{"compound": "Ir-Pd compound Ir2Pd", "space_group": "I4/mmm", "system": "indium atom occupying an iridium lattice site, under -0.8% of biaxial strain in the (001) plane, 1 in 18", "method": "DFT (PBEsol)", "D(E) averaged from about 0.4 eV below to about 0.4 eV above EF [states/eV per atom]": 1.135}
{"compound": "W-Mo compound W3Mo2", "space_group": "C2/m", "system": "(100) facet, 13.0 Å film", "method": "DFT (PBE)", "electron work function [eV]": 4.33}
{"compound": "hafnium oxide HfO2", "space_group": "P4_2/nmc", "system": "under -2% of biaxial strain in the (001) plane", "method": "DFT (PBE)", "computed largest spacing between adjacent energy levels near the Fermi level [eV]": 4.658, "computed HOMO-LUMO gap [eV]": 4.658, "experiment": "unstrained HfO2 (amorphous): band gap = 5.7 eV (electron energy loss spectroscopy)"}
{"compound": "CdI2-type Se2Sn", "system": "2D slab, 4 layers", "method": "HSE06@PBE", "computed lowest direct band-gap energy E_dir [eV]": 1.491, "experiment": "bulk Se2Sn (CdI2 type (C6), P-3m1): smallest direct gap = 1.62 eV (direct transition, optical absorption)"}
{"compound": "Br2CsITl", "space_group": "P4/mmm", "method": "DFT (LDA)", "D(E) averaged from about 0.4 eV below to about 0.4 eV above EF [states/eV per atom]": 0.187}
{"compound": "orthorhombic PtSi", "method": "DFT (PBEsol)", "remark": "doubtful: it includes the strain energy of another functional's geometry", "heat of formation [eV/atom]": -0.70, "experiment": "formation enthalpy = -120 kJ/mol, or -0.62 eV/atom (298.15 K)"}
{"compound": "CoCuAl2", "space_group": "P4/mmm", "system": "(110) surface, 6.1 Å film", "method": "DFT (PBE)", "remark": "doubtful", "largest local spin magnetic moment μ_spin [μB]": 0.332}
{"compound": "rock-salt ZrC", "space_group": "Fm-3m", "system": "(110) surface, 9.9 Å film", "method": "PW91", "D(E) averaged from about 0.2 eV below to about 0.2 eV above EF [states/eV per atom]": 0.326}
{"compound": "(100) ε-Au3In surface", "system": "4.7 Å film", "method": "revPBE+D3", "electron work function [eV]": 4.33}
{"compound": "VWGe2Si2", "space_group": "Cmmm", "system": "(010) surface, 12.0 Å film", "method": "WC", "D(E) averaged from about 0.2 eV below to about 0.2 eV above EF [states/eV per atom]": 0.530}
{"compound": "HfVSe2Te2", "space_group": "Pm", "system": "sheet, 1 layer", "method": "PBE+D3(BJ)", "remark": "doubtful", "electron work function [eV]": 5.08}
{"compound": "lutetium aluminum tantalum oxide LuAlTa2O8", "space_group": "Immm", "method": "mBJ", "harmonic mean of the directional hole effective masses [m0]": 1.528}
{"compound": "CuSe2", "space_group": "Pnnm", "system": "(100) surface, 7.5 Å film", "method": "DFT (PBE)", "remark": "doubtful: it includes the strain energy of another functional's geometry", "surface energy γ [J/m^2]": 0.37}
{"compound": "W-Mo compound WMo", "space_group": "C2/m", "method": "DFT (r2SCAN)", "lattice parameter a [Å]": 9.992, "lattice parameter b [Å]": 3.160, "lattice constant c [Å]": 8.940}
{"compound": "Ga4Se3S", "space_group": "P3m1", "system": "Hg substituting for Ga (site 2 of 8), 12.5% Hg", "method": "r²SCAN+D3(BJ)", "remark": "doubtful", "total magnetization of the cell [μB]": 0.259, "largest local spin magnetic moment μ_spin [μB]": 0.107}
{"compound": "HfTi2N3", "space_group": "I4/mmm", "system": "neutral N vacancy (next to 4 Hf and 2 Ti), 30-atom cell, from the pure elements", "method": "DFT (PBEsol)", "formation energy [eV]": 3.44}